{"compound": "cubic Laves phase Ir₂La", "method": "PBE+D3", "cell parameter a [angstrom]": 7.661, "experimental value": "a = 7.688 Å (C15 Cu2Mg type)"}
{"compound": "CsCl-type AgLa", "space_group": "No. 221", "method": "AM05", "cell parameter a [angstrom]": 3.762, "experimental value": "a = 3.79 Å (CsCl type)"}
{"compound": "Ag₂Gd", "space_group": "No. 139", "method": "optB88-vdW", "cell parameter a [angstrom]": 3.772, "lattice parameter c [angstrom]": 9.324, "experimental value": "a = 3.728, c = 9.296 Å (MoSi2 type, X-ray diffraction)"}
{"compound": "Ta", "space_group": "Im-3m", "method": "RPBE", "c33 [GPa]": 253, "c44 [GPa]": 75.3, "c66 [GPa]": 75.3, "experimental value": "C44 82.6 GPa (cubic, single crystal, 298 K)"}
{"compound": "almandine (Al₂Fe₃O₁₂Si₃)", "method": "r2SCAN+U", "spin moment per Fe atom [μ_B]": 3.56}
{"compound": "alpha-O₃Rh₂", "method": "GGA-PBEsol", "cell parameter a [angstrom]": 5.110, "lattice parameter c [angstrom]": 13.827, "experimental value": "a = 5.127 Å (I, corundum, 298 K)"}
{"compound": "Be2C", "space_group": "Fm-3m", "method": "r2SCAN0", "calculated band-gap energy [eV]": 2.8}
{"compound": "cubic OV", "method": "rev-vdW-DF2", "longitudinal wave velocity v_l [km s⁻¹]": 7.56, "transverse sound velocity v_t [km s⁻¹]": 4.20, "Θ_D [K]": 631, "experimental value": "Debye temperature 614 K"}
{"compound": "MnP-type IrSi", "space_group": "No. 62", "method": "optB88-vdW", "atomic volume [Å³/atom]": 15, "experimental value": "volume 13.99 Å³/atom (diffraction)"}
{"compound": "1T-PtS2", "space_group": "P-3m1", "method": "GGA-PBE", "remark": "it relaxed far from the starting structure", "highest Γ-point phonon frequency including LO-TO splitting [cm-1]": 324}
{"compound": "Li2GeO3", "space_group": "Cmc21", "method": "revPBE", "ε_∞": 2.98}
{"compound": "RTA (AsO₅RbTi)", "method": "LDA", "cell parameter a [angstrom]": 13.080, "lattice parameter b [angstrom]": 6.586, "lattice parameter c [angstrom]": 10.656, "experimental value": "a = 13.261, b = 6.679, c = 10.769 Å (295 K, diffraction, on the paper's own axes)"}
{"compound": "GeHfO₄", "space_group": "No. 88", "method": "HSE", "isotropic shear modulus [GPa]": 105, "isotropic modulus of elasticity E [GPa]": 274, "aggregate Poisson's ratio": 0.308, "c11 [GPa]": 445, "c12 [GPa]": 183, "c13 [GPa]": 143}
{"compound": "hexagonal MnO₃Y", "space_group": "No. 185", "method": "r2SCAN+rVV10", "net magnetization [μ_B/atom]": 0.3, "experimental value": "MnO3Y (hexagonal, P63cm): saturation moment per atom 0.04 μB (in a saturating field, average per Mn over oxygen-deficient strained film on Al2O3 with coexisting ferromagnetic and antiferromagnetic regions, SQUID magnetometry)"}
{"compound": "B₂CNi₂Y", "space_group": "No. 139", "method": "vdW-DF2", "atomic volume [Å³/atom]": 12}
{"compound": "defect chalcopyrite HgIn₂Te₄", "space_group": "No. 82", "method": "BLYP", "cell parameter a [angstrom]": 6.634, "lattice parameter c [angstrom]": 13.068, "experimental value": "a = 6.186, c = 12.37 Å (defect chalcopyrite, 298 K, structure assignment uncertain)"}
{"compound": "full-Heusler Co₂MnSi", "method": "rev-vdW-DF2", "spin moment per Co atom [μ_B]": 1.06, "spin moment per Mn atom [μ_B]": 2.88, "experimental value": "ordered moment 0.75 μB (Heusler, for Co), ordered moment 3.57 μB (Heusler, for Mn)"}
{"compound": "wurtz-stannite CdGeLi₂S₄", "method": "PBE+D3", "calculated band-gap energy [eV]": 2.4, "experimental value": "band gap 3.15 eV"}
{"compound": "B₂O₁₀Pb₄S", "space_group": "No. 14", "method": "revPBE+D3", "remark": "D3 may have made this false", "calculated smallest direct gap [eV]": 3.13, "experimental value": "band gap 4.03 eV (monoclinic)"}
{"compound": "orthorhombic S₂Si", "space_group": "No. 72", "method": "PET-MAD (a learned potential that was trained on r2SCAN), at its own relaxed structure and not DFT's", "atomic volume [Å³/atom]": 27, "experimental value": "volume 24.65 Å³/atom (diffraction)"}
{"compound": "chalcopyrite AlCuSe₂", "method": "r2SCAN+rVV10", "cohesive energy [eV per atom]": 4.06}
{"compound": "As₂Na₂OTi₂", "space_group": "No. 139", "method": "r2SCAN+D4", "longitudinal wave velocity v_l [km s⁻¹]": 5.52, "transverse sound velocity v_t [km s⁻¹]": 3.18, "Θ_D [K]": 393}
{"compound": "nine-layer rhombohedral BaO₃Ru", "method": "HSE06+D3", "calculated band-gap energy [eV]": 1.4}
{"compound": "anti-La2O3-type Mg₃Sb₂", "method": "rev-vdW-DF2", "atomic volume [Å³/atom]": 26, "experimental value": "volume 26.18 Å³/atom (diffraction)"}